Calculated properties

r2SCAN with HSE06 band edges gives F substituting for O (F(O)) in N-wollastonite (YSiO2N) (space group C2/c, no. 15) (at (0.14, 0.15, 0.2), Wyckoff 8f, defect E_form minimized over allowed chemical potentials) (remark: further charges may be stable; By its imaginary polar vibration the perfect crystal would distort at 0 K, and these numbers are for the undistorted form) a formation energy with Fermi level in mid gap of 0.38 eV.
r²SCAN predicts that a neutral Zr vacancy in Ruddlesden-Popper Ba2ZrO4 (space group I4/mmm) (Zr-rich) has a formation energy of 15.63 eV.
HSE06 gives La substituting for Zn (La(Zn)) in zinc monoselenide (ZnSe) a transition level above valence band (+1/0) of 2.40 eV and a transition level below conduction band (+1/0) of 0.02 eV.
Experimentally, MoTe2 (P63/mmc) has an electron affinity of 4.14 eV (film, 5.6 nm, UPS valence edge combined with the Tauc gap). r2SCAN+rVV10 gives the (0001) facet of molybdenum(IV) telluride (MoTe2) (space group P-6m2, no. 187) (Te termination above Mo, from the bulk band edges) an electron affinity of 3.95 eV.
r²SCAN predicts that a La–Y defect pair (La(Al)–Y(Al)) in alpha-aluminum(III) oxide (space group R-3c, no. 167) (remark: some electrons of La_Al–Y_Al(-2) may be the host's own) has a transition level above valence band (-1/-2) of 7.34 eV.
r²SCAN predicts that the (111) facet of ScFe4Al (space group F-43m, no. 216) (Fe termination above Al) has a work function of 3.72 eV.
r²SCAN gives the (311) facet of Nd2HgO4 (space group C2/m, no. 12) (NdO termination above O) (remark: 4f levels left out) a filled surface states above valence top of 0.26 eV and a tensile surface stress averaged over directions of 0.4 N/m.
r²SCAN gives the (01-15) facet of GdCuO2 (space group R-3m, no. 166) (a half-occupied layer of Cu termination above GdO2) a filled surface states above valence top of 0.15 eV, an empty surface states below conduction bottom of 0.87 eV and a tensile surface stress averaged over directions of 1.0 N/m.
r2SCAN+rVV10 predicts that the (20-1) surface of TaS3 (space group C2/m) (ending in 2 S over Ta, S, S, S and S and, on the other side, ending in S over S, Ta, S, S and Ta) has a mean surface energy of 0.45 J/m² and a mean tensile surface stress averaged over directions of 0.5 N/m.
r2SCAN+rVV10 with HSE06 band edges gives P on Se's site in γ-InSe (space group R3m) (site 3a at 0 0 0.28) a unpaired electrons (charge 0) of 1 and a unpaired electrons (charge -1) of 0.00.
r²SCAN predicts that a random alloy of Y1.25Ca0.75Ru2O7 (space group Fd-3m) has a volume of 11.9 Å³/atom.
r²SCAN predicts that the (100) facet of CaCu2Sn2 (space group C2/m, no. 12) (Sn termination above Cu) has a work function of 4.40 eV.
HSE06 predicts that HfS2I2 (space group C2/m, no. 12) has a calculated layer band gap of 2.63 eV.
r2SCAN with HSE06 band edges predicts that a Be vacancy defect (v(Be)) in Be2GeSiP4 (space group I-4, no. 82) (Wyckoff position 2c at (0, 0.5, 0.25)) (remark: further charges may be stable) has a unpaired electrons (charge +2) of 0.00, a unpaired electrons (charge -1) of 1 and a unpaired electrons (charge -2) of 0.00.
In experiments on CrN (NaCl type, Fm-3m), the cohesive energy is 5.14 eV per atom. In experiments on CrN (fcc, Fm-3m), the density is 6.14 g/cm³. r²SCAN gives chromium(III) nitride (CrN) (space group Cmcm, no. 63) an energy above hull of 22 meV/atom, a cohesive energy of 4.98 eV/atom and a density of 6.20 g/cm³.
r²SCAN predicts that the (10-11) facet of α-quartz-type gallium(III) arsenate (a half-occupied layer of Ga termination above GaO, from the bulk band edges) has an ionization energy of 9.25 eV.
HSE06 predicts that the (100) facet of GdScS3 (space group Pnma, no. 62) (2 S termination above Gd, from the bulk band edges) has an ionization energy of 6.41 eV.
r2SCAN+U gives the (11-1) facet of LaMoO4 (space group C2/c, no. 15) (a half-occupied layer of O termination above Mo, O, O, La, O, O, La, O, O, Mo, 2 O and Mo) an outer atoms move out from slab middle (O) of 0.51 Å.
HSE06 gives the (010) facet of ZnAlON (space group Pca21, no. 29) (ZnO termination above AlN, from the bulk band edges) an ionization energy of 6.40 eV.
HSE06 gives a Cl vacancy defect (v(Cl)) in Na3OCl (space group Pm-3m, no. 221) a transition level above valence band (+1/0) of 2.85 eV, a transition level below conduction band (+1/0) of 0.74 eV, a transition level above valence band (0/-1) of 3.41 eV and a transition level below conduction band (0/-1) of 0.17 eV.
r²SCAN gives the (001) facet of calcium orthosilicate (Ca2SiO4) (space group P21/c, no. 14) (O termination above 2 Ca) a surface energy of 1.05 J/m2.
r2SCAN+rVV10 with HSE06 band edges gives a Hg vacancy defect (v(Hg)) in Cu2HgSiTe3S (space group Cm, no. 8) (in the growth environment that most promotes this defect) a formation energy with Fermi level in mid gap of 0.61 eV.
r²SCAN gives a neutral Ge vacancy in TiPdGe (space group P-62m) (site 1a at 0 0 0, Ge-rich) a formation energy of 1.28 eV.
r²SCAN gives the (111) facet of pyrite-type magnesium difluoride (3 F termination above Mg4F2) a filled surface states above valence top of 0.52 eV, an empty surface states below conduction bottom of 0.13 eV and a tensile surface stress averaged over directions of 1.5 N/m.
r2SCAN+rVV10 gives the (100) facet of Pb2PdBr6 (space group P21/c, no. 14) (Br termination above Pb) an outer atoms move out from slab middle (Br) of 0.42 Å.
r²SCAN predicts that the random-alloy phase of Mn3.75Ti1.25Ge3 (space group P63/mcm, no. 193) has a formation energy of -0.32 eV/atom.
r2SCAN with HSE06 band edges predicts that interstitial Al (Al(i)) in GaAlO3 (space group R32, no. 155) has a unpaired electrons (charge +3) of 0.00, a unpaired electrons (charge +2) of 1 and a unpaired electrons (charge +1) of 0.00.
r²SCAN gives the (111) facet of FeSi-type ruthenium monosilicide (Ru termination above 3 Si, from the bulk band edges) an electron affinity of 4.46 eV.
r2SCAN with HSE06 band edges predicts that interstitial Ge in Al2GeSe (space group I-42d) has a unpaired electrons (charge +2) of 0.00, a unpaired electrons (charge +1) of 1, a unpaired electrons (charge 0) of 0.00 and a unpaired electrons (charge -2) of 0.00.
r²SCAN gives the (10-11) facet of ScZr2N3 (space group P-3m1, no. 164) (N termination above Zr, N and Sc) a work function of 3.04 eV.
r²SCAN gives the (001) surface of NiPdSi2 (space group P21/m) (ending in Si over Pd) a work function of 4.59 eV.
r²SCAN predicts that the random-alloy phase of Bi0.7La1.3Sn2O7 (space group Fd-3m, no. 227) (remark: The cell didn't keep the structure that is given, since the atoms of one kind of site moved 0.21 Å together, so its values are those of a distorted form) has a mixing energy of -8.5 meV/atom, an interaction parameter of -0.206 eV per shared site, a density of 7.30 g/cm³ and a volume above Vegard's law of 0.7 %.